{"formula": "HgCd2S2Se", "sg": "Cm", "case": "(010)-oriented surface, t_film = 6.2 Å", "xc": "HSE06@PBE", "calculated min. direct gap [eV]": 2.195}
{"formula": "AlInMgO4", "sg": "R3m", "xc": "PBEsol", "calculated min. direct gap [eV]": 2.784}
{"formula": "HfGeO4", "sg": "I41/a", "case": "(001) surface, 5.2 Å film", "xc": "HSE06@PBE", "calculated min. direct gap [eV]": 5.578}
{"formula": "GaSc2N3", "sg": "Cmc2_1", "xc": "PBE", "calculated min. direct gap [eV]": 1.028}
{"formula": "CsI3", "sg": "Pnma", "case": "(001)-oriented surface, t_film = 10.1 Å", "xc": "PBE", "calculated min. direct gap [eV]": 1.857, "experiment": "bulk CsI3 (Pnma): band gap = 1.79 eV (single crystal)"}
{"formula": "ordered In0.2Al0.8P0.6As0.4", "sg": "Cm", "case": "(010)-oriented surface, t_film = 4.0 Å", "xc": "PBE+D3(BJ)", "calculated min. direct gap [eV]": 2.150}
{"formula": "LaTeF", "sg": "P4/nmm", "case": "(100)-oriented surface, t_film = 4.3 Å", "xc": "PBEsol", "calculated min. direct gap [eV]": 2.167}
{"formula": "AlIn2As2Sb", "sg": "P3m1", "case": "(11-20)-oriented surface, t_film = 8.7 Å", "xc": "MS2", "calculated min. direct gap [eV]": 1.236}
{"formula": "ZnCdMgO3", "sg": "P3m1", "case": "(11-20)-oriented surface, t_film = 6.7 Å", "xc": "HSE06@PBE", "calculated min. direct gap [eV]": 2.786}
{"formula": "wurtzite Si0.5Ge0.5", "case": "(10-10)-oriented surface, 16.9 Å film with H-terminated surfaces", "xc": "HSE06@PBE", "remark": "doubtful: differences from other cells or methods may come from unequal k-meshes, smearings or other settings", "calculated min. direct gap [eV]": 1.256}
{"formula": "BaHCl", "sg": "P4/nmm", "case": "(100)-oriented surface, t_film = 11.1 Å", "xc": "PBE", "calculated min. direct gap [eV]": 3.513}
{"formula": "GaPO4", "sg": "I-4", "xc": "WC", "calculated min. direct gap [eV]": 5.139, "experiment": "GaPO4 (P3121): band gap = 7.1 eV"}
{"formula": "ordered W0.5Mo0.5S1.25Se0.75", "sg": "Cm", "case": "2D form, N = 2 layers", "xc": "PBE+D3(BJ)", "calculated min. direct gap [eV]": 1.424}
{"formula": "3R-MoSe2", "case": "2D form, N = 3 layers", "xc": "vdW-DF-C09", "calculated min. direct gap [eV]": 1.423, "experiment": "bulk MoSe2 (2H, P63/mmc): smallest direct gap = 1.6 eV"}
{"formula": "TaScO4", "sg": "P-1", "case": "(010)-oriented surface, t_film = 5.1 Å", "xc": "HSE06", "calculated min. direct gap [eV]": 3.587}
{"formula": "HgTe", "sg": "P3_221", "xc": "PBE", "calculated min. direct gap [eV]": 0.633, "experiment": "HgTe (F-43m): band gap = 0.0 eV (300 K)"}
{"formula": "ZrO2", "sg": "P4_2/nmc", "case": "(100)-oriented surface, t_film = 7.2 Å", "xc": "PBEsol", "calculated min. direct gap [eV]": 3.451, "experiment": "ZrO2 (tetragonal, P42/nmc): smallest direct gap = 5.87 eV (film, nanostructure, 5 nm layers in Al2O3 nanolaminate, Al2O3 absorption subtracted, optical transmission and reflection)"}
{"formula": "ordered Ge0.75Si0.25", "sg": "C2/m", "xc": "HSE06@PBE", "calculated min. direct gap [eV]": 1.085}
{"formula": "cubic diamond (C)", "case": "(111)-oriented surface, 6.2 Å film with H-terminated surfaces", "xc": "HSE06@PBE", "calculated min. direct gap [eV]": 3.665, "experiment": "bulk C (diamond, Fd-3m): smallest direct gap = 7.3 eV (298 K)"}
{"formula": "elpasolite (AlNaK2F6)", "case": "(110)-oriented surface, t_film = 8.6 Å", "xc": "HSE06@PBE", "calculated min. direct gap [eV]": 7.419}
{"formula": "Mo2WS6", "sg": "Cm", "case": "2D form, N = 2 layers", "xc": "HSE06@PBE", "calculated min. direct gap [eV]": 2.197}
{"formula": "Ga2InAsSb2", "sg": "P3m1", "case": "(11-20)-oriented surface, t_film = 6.6 Å", "xc": "PBE", "calculated min. direct gap [eV]": 0.601}
{"formula": "rock-salt SrS", "sg": "Fm-3m", "case": "(001)-oriented surface, t_film = 8.9 Å", "xc": "PBE", "calculated min. direct gap [eV]": 2.479, "experiment": "bulk SrS (NaCl type, Fm-3m): smallest direct gap = 4.83 eV (single crystal, 2 K, direct gap at X point)"}
{"formula": "BiSbSTe2", "sg": "R3m", "case": "2D form, N = 2 layers", "xc": "HSE06@PBE", "calculated min. direct gap [eV]": 0.862}